DFT results

MoCo2Ni intermetallic [I4/mmm, #139]
functional: MACE-MPA-0 (machine-learned potential)
remark: without LO-TO splitting
highest phonon wavenumber at q = 0 (without LO–TO splitting): 211 cm^-1

C6H16O14 [P-1, #2], under biaxial strain of -0.5% in the (001) plane
functional: r²SCAN+D3(BJ)
volume: 7 Å³/atom
expt.: unstrained C6H16O14 (P-1): volume = 7.50 Å³/atom (295 K, diffraction)

La2InTe (lanthanum indium telluride) [Imma, #74]
functional: DFT (r2SCAN)
DOS within ~0.4 eV of EF: 0.682 states/eV per atom

C4H3Cl2NS [P21/c], at 6 GPa
functional: r²SCAN+D3(BJ)
remark: without LO-TO splitting
highest phonon wavenumber at q = 0 (without LO–TO splitting): 3299 cm^-1

ZrNi2Si3 (zirconium nickel silicide) [I4/mmm, #139]
functional: MACE-MPA-0 (machine-learned potential)
B0: 142 GPa

Cd4SnSiO8 [P2/m], at 3 GPa
functional: DFT (r2SCAN)
theoretical bandgap energy: 1.3 eV

CrNi2Al [Fm-3m]
functional: DFT (PBEsol)
volume: 12 Å³/atom

Mn3PbGe2 (manganese lead germanide) [P6/mmm, #191]
functional: DFT (PBEsol)
enthalpy of formation: 0.0 eV per atom

alpha-Cu4Ti, under biaxial strain of +4.5% in the (001) plane
functional: DFT (r2SCAN)
DOS within ~0.2 eV of EF: 0.408 states/eV per atom
energy relative to the unstrained structure: 9.215 meV per atom
mean in-plane normal stress in the tension-positive convention: 2.363 GPa

ZrPdAuIn [F-43m], -1% biaxial strain in the (111) plane
functional: DFT (r2SCAN)
cell length a: 6.654 Å
density ρ: 11.49 g/cm^3
mean nearest-neighbour distance: 2.867 Å
shortest Zr–neighbor distance in the first coordination shell: 2.868 Å
longest Zr–neighbour distance in the first coordination sphere: 2.921 Å
perpendicular strain ε⊥ along the (111) normal: 0.914 %

CO2 [R-3c, #167], under 1 GPa
functional: rVV10
median energy of optical transitions: 8.918 eV

LiSr2AgP2 (lithium strontium silver phosphide) [P-6m2, #187], fixed LiBa2AgP2 cell
functional: DFT (r2SCAN)
B0: 31 GPa